* reactant complex of the gas-phase reaction Hf(CH3O)3Cp + C6H5OH → Hf(OC6H5)(CH3O)2Cp + CH3OH, singlet; second reactant: a molecular model of a phenolic hydroxyl; surface modeled: an oxidised carbon mask, or a resist: ωB97M-V//ωB97X-D3(BJ) (remark: not checked against measurements) enthalpy relative to the separated reactants at 298 K -44.5 kJ/mol
* low-density amorphous InGaZnO₄ (4.75 g/cm³), Zn atom (bonded to 4 O; 3.61 Å from the defect) (the higher in shift of 2 such) at interstitial H (charge +1; as a hydroxyl; nearest metals In at 2.6 Å, In at 2.6 Å, Ga at 2.8 Å, Zn at 3.4 Å and In at 3.5 Å): r2SCAN meta-GGA (remark: not checked against measurements; a learned potential made the glass; without the cell's charged background, about 0.2 eV higher per unit of positive charge; with the core hole its sign may differ) initial-state chemical shift of the Zn 1s binding energy from its mean in the defect-free film -0.27 eV, defect-induced initial-state shift in the Zn 1s binding energy of the same atom 0.01 eV
* amorphous Si3N4 with 4.3 NH2 and 4.3 NH per nm², carrying the product of Ru(tmm)(CO)3 → Ru(tmm)(CO)2* + CO, reaction Ru(tmm)(CO)2* + H2 → Ru(tmm)(CO)2(H2) (which leaves the surface), A = 1.16 nm², P = 10 Pa: transition-state theory on optB88-vdW//r2SCAN+rVV10 (remark: not checked against measurements; a higher saddle may lie on the way; its edge-sharing tetrahedra may be unusually reactive; one patch of a glass that a learned potential made; the slab has a lower form) Arrhenius parameter Ea for the rate constant from the adsorbed state at 250 °C 0.92 eV, common logarithm of the forward reaction rate coefficient (per second, from the adsorbed state) at 250 °C 3.9, log10 of the backward rate constant (s⁻¹) at 250 °C 7.9, log10 of the reaction probability at 250 °C -8.9
* Si (silicon), Va(Si)-B(Si) complex, total magnetic moment 0 μB for q = +1 and 1 μB for q = 0: DD-r2SCAN (remark: the carrier changes its orbital on the way; such barriers missed their lab check, and real ones can be far lower) nonradiative electron capture barrier in the Marcus approximation, charge state +1 before capture 1.05 eV, classical hole trapping barrier from configuration-coordinate potential energy curves, defect charge 0 before capture 0.01 eV, nonradiative hole capture barrier in the Marcus approximation, charge state 0 before capture 0.01 eV
* Cl-terminated m-HfO₂(-111) (9.2 Cl nm⁻²), top Hf atom (originally bonded to 4 O and 3 Cl) carrying 2 HCOO (the surface has 2 Cl fewer), 1.31 nm² surface cell: r2SCAN+rVV10 (remark: includes the strain of a crowded layer) Hf Bader charge 2.62 e, total Bader charge on the ligands -1.45 e, outward movement of the Hf atom 2.51 Å, shortest Hf-surface bond distance, d_min 2.06 Å, no. of Hf-surface bonds left 3
* (0001) face of α-quartz (SiO₂) carrying 9.7 geminal silanol groups per square nanometre, ordered monolayer of the silanetriol C12H28O3Si (O-H* + R-Si(OH)3 → O-Si(OH)2R* + H2O, R = dodecyl), molecular coverage 3.25 nm⁻², 2 per periodic cell: rev-vdW-DF2 (remark: this kind of calculation missed its lab check; such changes were mostly too negative; the silanes aren't cross-linked) coating-induced vacuum level shift without band bending 0.32 eV
* dissociation of adsorbed H₂ into 2 H adatoms on Ru(10-15) at a Cp coverage of 2.4 nm⁻², surface cell area 1.69 nm²: harmonic transition-state theory on rev-vdW-DF2 (remark: this method missed its lab check on clean surfaces' barriers; the search may have missed a lower arrangement of the layer) log10 of the reverse rate constant in s⁻¹ at 300 °C, per site at unit coverages 7.7, log10(reaction probability per collision from the gas) at 300 °C, site blocking by the layer ignored 0.0
* gaseous GeMe2Cl2, name: dichlorodimethylgermane: binary-encounter-Bethe (BEB) theory on Hartree-Fock orbitals with an ωB97M-V threshold (remark: not checked against measurements) total EI cross section (100 eV) 14.2 Å², total EI cross section (200 eV) 11.0 Å², total EI cross section (500 eV) 6.32 Å², total EI cross section (1000 eV) 3.79 Å²
* gaseous SiMe3(Me-amd), name: (N,N'-dimethylacetamidinato)trimethylsilane: r2SCAN-D4//ωB97X-D3(BJ) (remark: not checked against measurements) vertical ionization energy 7.51 eV, first adiabatic ionization energy 7.19 eV
* reaction Al(C2H5)3* → Al(C2H5)2* + C2H5* on Al-terminated θ-CuAl2(001) precovered with 1.1 dmap per nm², 1.83 nm² cell, dmap: 1-dimethylamino-2-propoxide: harmonic transition-state theory on RPBE//rev-vdW-DF2 (remark: the saddle has no imaginary mode on a rigid slab; the saddle is mainly another motion than the bond's breaking; may be too fast, as any rise to the separated fragments isn't counted) log10(reaction probability per collision from the gas) at 300 °C, site blocking by the layer ignored -10.7
* elementary step SiF₂I₂* → SiFI₂* + F* at the Ni/Si-terminated (111) surface of NiSi: rev-vdW-DF2 (remark: not checked against measurements) ΔE_rxn (species adsorbed separately) -1.45 eV
* clean W(110), reaction C4H12NSi* + H2 → C4H13NSi + H* at a full inhibitor layer of bis(dimethylamino)dimethylsilane (bound by SiMe2(NMe2)2 → SiC4H12N* + C2H6N*; 1.3 per nm²), 1.48 nm² supercell: optB88-vdW//r2SCAN+rVV10 (remark: r2SCAN+rVV10 missed its lab check on layers' densities and losses; the products lie above the transition state; the saddle covers only an earlier part of the step; the saddle may be that of another motion) energy barrier with respect to the adsorbed state 0.24 eV, saddle-point energy relative to the isolated reactants 0.17 eV
* otherwise H-covered Si(001) with a (2×1) reconstruction, reaction SiH2CH3* → SiH* + CH4(g) (elimination from an adsorbed fragment; the group's CH3 leaves with one of its own H atoms) at the two atoms of one dimer (Ge-SiH2CH3 and Ge-H), 2.36 nm² surface cell: RPBE//r2SCAN+rVV10 (remark: not checked against measurements) ΔE‡ 2.69 eV, Ea,rev (from adsorbed products) 1.13 eV
* orthorhombic palladium monogermanide, short axis b, intermediate axis a, long axis c: r2SCAN meta-GGA length of lattice vector a 5.768 Å, length of lattice vector b 3.562 Å, length of lattice vector c 6.280 Å [measured: a = 5.8, b = 3.5 Å (powder, X-ray diffraction, on the paper's own axes)]
* combined attack of HF and H₃O⁺ on an Y(OH)₂(H₂O)-OY(OH)₂(H₂O) cluster representing Y₂O₃ with Y–O bond rupture in aqueous medium, explicit solvation by 3 further H2O, 1 mol/L etchant with its constituents already together, a pathway other than the lowest identified, initiated by coordination of the new group to the metal: LC-ωPBE-D3(BJ)/SMD//B3LYP-D4 (remark: this method missed its lab check; the metal has fewer neighbors than in many solids, so may react far more easily than its film; the metal may hold too few waters; ωB97M-V's barriers on metals are below measured ones; forms with a further bridge, which can be much lower, were left out) largest free energy barrier at 25 °C measured from the reactants or any preceding minimum 37.4 kJ/mol
* the reaction Mo(N(CH3)2)4* → Mo(CH3NCH2)(N(CH3)2)3* + H* on Mo(110) precovered with 9.1 C per nm², 1.75 nm² cell: optB88-vdW//rev-vdW-DF2 (remark: the same calculation in rev-vdW-DF2 missed its lab check on clean surfaces' barriers; the layer has a lower arrangement that the search missed; the surface itself rearranges; counts from the reactant's rearranged layer; may include a further rebuilding of the surface) transition-state energy referenced to the vapor-phase reactant -3.79 eV
* reaction Rh(acac)(CO)2* → Rh(CO)2* + acac* on Rh(111) precovered with 5.7 NH per nm², 1.57 nm² cell, acac: acetylacetonate: rev-vdW-DF2 (remark: this method missed its lab check on clean surfaces' barriers; DFT didn't follow the whole path) Ea from the adsorbed reactant 1.75 eV, transition-state energy referenced to the vapor-phase reactant -0.67 eV, ETS(covered) − ETS(clean), both relative to the gas phase 1.64 eV
* wurtzite GaN in P63mc, interstitial Rh, net spin 2 μB at charge +1 and 1 μB at charge 0: HISS (remark: one vibration describes it poorly; such values missed their lab check) HR factor, q = +1, starting at the q = 0 geometry 40, effective phonon frequency ħΩ for charge state +1 in the +1/0 configuration coordinate diagram 23 meV, HR factor, q = 0, starting at the q = +1 geometry 88, effective phonon frequency ħΩ for charge state 0 in the +1/0 configuration coordinate diagram 20 meV, PL band width W(0 K) for hole capture by the 0 state 0.31 eV
* YAG (YAG), point defect Ga(Y), using elemental reference phases for the atomic chemical potentials: rev-vdW-DF2 with HSE06 band edges (remark: not checked against measurements) ΔHf (EF = E_VBM + Eg/2) 6.29 eV, q minimizing the formation energy E_f(q) at EF = Eg/2 above the VBM 0.00 e
* amorphous Al2O3 with 7.2 OH per nm², intact adsorbed BuNH2, coverage 0.90 per nm²: r2SCAN on r2SCAN+rVV10 geometries (remark: one small patch, and a learned potential made the glass; the surface is metastable, as it has a lower form) E_vac(with adsorbate) − E_vac(without adsorbate) -0.72 eV
* wurtzite BeO in P63mc, vacancy of O next to a vacancy of O, in its lowest form at each charge: HSE06 hybrid DFT (remark: not checked against measurements) min eig(Pij), elastic dipole tensor, q = +2, EF − E_VBM = 0 (positive for expansion) 0.8 eV, median eigenvalue of Pij for q = +2 and EF = Ev (positive = lattice expansion) 2.0 eV, maximum eigenvalue of the elastic dipole tensor Pij for q = +2 and EF = E_VBM (positive = expansive) 11.4 eV